Crystal & Symmetry & Case & Theory & Remark & Result & experimental value \\
\hline
Cd4YPO4 & #123 & - & PBE & - & volume per atom 16.9 Å³ per atom & - \\
InCuCo2 & #156 & - & PBE & - & formation enthalpy 0.37 eV atom⁻¹ & - \\
half-Heusler MnIrSb & - & - & r²SCAN & - & theoretical Eg 0.00 eV & - \\
AlFeBi2O6 & #146 & -1% uniaxial strain along [0001] & PBE & not the ground state & largest single-site spin moment (m_max) 4.133 μB & - \\
Zr2CaBaO6 & #123 & - & LDA & - & volume per atom 13.9 Å³ per atom & - \\
Cr2MnS4 & #12 & - & WC & - & largest single-site spin moment (m_max) 3.697 μB & Cr2MnS4 (Fd-3m): ordered moment 4.7 μB (powder, for Mn, 4.2 K, neutron diffraction) \\
GeSi3O8 & #65 & - & PBEsol & - & formation enthalpy -2.56 eV atom⁻¹ & - \\
Pd4CaSrAs4 & #12 & - & PBEsol & - & theoretical Eg 0.00 eV & - \\
Nb2TaN3 & #12 & - & SCAN & - & density of states within about 0.4 eV of the Fermi energy 0.362 states/eV per atom & - \\
MoP & #187 & - & PBE+rVV10L & - & theoretical Eg 0.00 eV & band gap 0 eV (a metal, no gap) \\
β-SnSe & Cmcm & +1% biaxial strain in the (010) plane & B3LYP & - & theoretical Eg 1.31 eV & unstrained SnSe (orthorhombic distorted rock salt): band gap 0.9 eV (300 K, indirect) \\
LiAsF6 & #148 & - & PBEsol & - & electron band mass 1.12 m_0 & - \\